DFT results

Crystal & Space group & Case & Method & Remark & Result & measured \\
\hline
ytterbium dititanate & Fd-3m & - & revPBE & - & atomic volume 12.0 Å³ per atom & volume 11.68 Å³/atom (diffraction) \\
CoGa2O4 & Imma & - & r2SCAN+U & - & lattice constant a 5.794 Å; b lattice parameter 5.935 Å; cell length c 8.356 Å & - \\
tetragonal barium molybdate(VI) & - & - & vdW-DF2 & - & atomic volume 17.9 Å³ per atom & volume 16.67 Å³/atom (298 K, diffraction) \\
strontium diazide & Fddd & - & revPBE & - & lattice constant a 6.236 Å; b lattice parameter 11.796 Å; cell length c 12.539 Å & a = 6.12, b = 11.546, c = 11.826 Å (single crystal, single-crystal X-ray diffraction, on the paper's own axes) \\
CsInCl$_{3}$ & I4/m & geometry: r2SCAN-rVV10 & HSE06 hybrid DFT & - & calculated band gap E$_{g}$ 2.58 eV & optical gap 2.9 eV (charge-ordered distorted double perovskite, 300 K, optical absorbance in diamond anvil cell) \\
scheelite-type barium tungsten oxide & - & - & r2SCAN+rVV10 & without LO-TO splitting & highest optical phonon frequency at Γ 940 cm^-1 & highest zone-centre phonon 924 cm⁻¹ (scheelite, tetragonal, powder, Raman) \\
NaAlGe & P4/nmm & - & vdW-DF3-opt2 & - & atomic volume 21.2 Å³ per atom & volume 21.46 Å³/atom (diffraction) \\
spinel FeCr2S4 & Fd-3m & - & HSE06 hybrid DFT & - & atomic volume 18.1 Å³ per atom & volume 17.85 Å³/atom (diffraction) \\
Mg10Si3O14(OH)4 & Pnn2 & - & r2SCAN, at 300 K with vibrations & - & atomic volume 9.0 Å³ per atom & volume 8.94 Å³/atom (diffraction) \\
delafossite CuInO2 & R-3m & - & HSE06+D3 & - & highest zone-center phonon frequency with LO-TO splitting 744 cm^-1 & - \\
Na2Ti6O13 & C2/m & on the r2SCAN structure & HSE06 hybrid DFT & - & calculated band gap E$_{g}$ 4.65 eV & band gap 3.5 eV (powder) \\
2H-molybdenum(IV) selenide & - & - & vdW-DF-cx & - & orientation-averaged shear modulus G 38.1 GPa; effective isotropic Young modulus Y 91.6 GPa; Poisson coefficient ν in the isotropic approximation 0.203; stiffness matrix element C11 185 GPa; stiffness matrix element C12 42.4 GPa; stiffness matrix element C13 12.4 GPa & C11 191 GPa (single crystal, micro-Brillouin light scattering), C12 49 GPa (single crystal, micro-Brillouin light scattering) \\
malayaite (CaSnSiO$_{5}$) & - & - & r2SCANh & - & ε$_{inf}$ 3.10 & - \\
Th3P4-type La$_{3}$S$_{4}$ & - & - & PBEsol, Reuss's bound at 300 K, on the crystal relaxed again in that & - & bulk modulus B$_{0}$ 80 GPa & bulk modulus 74 GPa \\
yttrium hexaboride & Pm-3m & - & revPBE & - & lattice constant a 4.119 Å & a = 4.102 Å (CaB6 type, single crystal, X-ray diffraction) \\
vanadium trichloride & R-3 & - & DFT (PBE) & - & atomic volume 28.3 Å³ per atom & volume 22.62 Å³/atom (diffraction) \\
chalcopyrite zinc tin diarsenide & - & geometry: r2SCAN-rVV10 & G₀W₀@r2SCAN, plus r2SCAN's shift by spin-orbit coupling & - & calculated lowest direct bandgap 0.58 eV & band gap 0.73 eV \\
n = 2 Ruddlesden–Popper Sr$_{3}$Ti$_{2}$O$_{7}$ & - & - & HSE06+D3 & - & calculated band gap E$_{g}$ 3.53 eV & band gap 3.2 eV (layered perovskite) \\
AgPd(IO$_{3}$)$_{3}$ & P-1 & - & rVV10 & - & atomic volume 15.8 Å³ per atom & volume 15.61 Å³/atom (173 K, diffraction) \\
VCo$_{3}$ & P6$_{3}$/mmc & - & DFT (PBEsol) & - & formation energy from the elements -0.23 eV/atom & - \\
bismuth orthosilicate & I-43d & - & AM05 & - & bulk modulus B$_{0}$ 56 GPa & - \\
SnGeS$_{3}$ & P2$_{1}$/c & - & LAK & - & lattice constant a 7.478 Å; b lattice parameter 11.129 Å; cell length c 6.937 Å; angle β between lattice vectors a and c 107.30 deg & b = 10.22, c = 6.873 Å (on the paper's own axes) \\
hcp Y & P63/mmc & - & r2SCAN+rVV10 & - & spin moment per Y atom 0.41 μ_B & - \\
chalcopyrite silver aluminum diselenide & - & r2SCAN-optimized structure & PBE0 & - & calculated band gap E$_{g}$ 2.95 eV & band gap 2.55 eV (chalcopyrite) \\
perovskite potassium trifluorocobaltate(II) & - & - & PBE+U & - & stiffness matrix element C33 121 GPa; stiffness matrix element C44 29.8 GPa; stiffness matrix element C66 29.8 GPa & - \\
zincblende mercury(II) selenide & - & - & B3LYP & without LO-TO splitting & highest optical phonon frequency at Γ 105 cm^-1 & highest zone-centre phonon 132 cm⁻¹ (far-infrared reflectivity) \\
c-boron nitride & - & - & SCAN & - & orientation-averaged shear modulus G 407 GPa; effective isotropic Young modulus Y 907 GPa; Poisson coefficient ν in the isotropic approximation 0.114; stiffness matrix element C11 830 GPa; stiffness matrix element C12 173 GPa; stiffness matrix element C13 173 GPa & shear modulus 399 GPa (zincblende, single crystal, Brillouin scattering), Young's modulus 847 GPa (cubic), Poisson's ratio 0.15 (cubic), C11 820 GPa, C12 190 GPa \\
Swarts reagent & Ama2 & - & HSE06, corrected for spin-orbit coupling & - & calculated band gap E$_{g}$ 5.71 eV & optical gap 4.3 eV (UV-vis-NIR absorption edge) \\
C15 HoRh$_{2}$ & - & - & HSEsol & - & lattice constant a 7.372 Å & a = 7.426 Å (C15 Cu2Mg type) \\
potassium blue bronze (K$_{3}$Mo$_{10}$O$_{30}$) & - & - & revPBE & - & total magnetic moment per atom 0.00 Bohr magnetons per atom & - \\
orthorhombic barium dibromide & Pnma & - & HSE06 hybrid DFT & - & formation energy from the elements -2.45 eV/atom & formation enthalpy -757.3 kJ/mol, or -2.616 eV/atom (298 K) \\
wolframite InTaO4 & P2/c & on the r2SCAN structure & G₀W₀@r2SCAN, plus r2SCAN's shift by spin-orbit coupling & - & calculated band gap E$_{g}$ 5.70 eV & - \\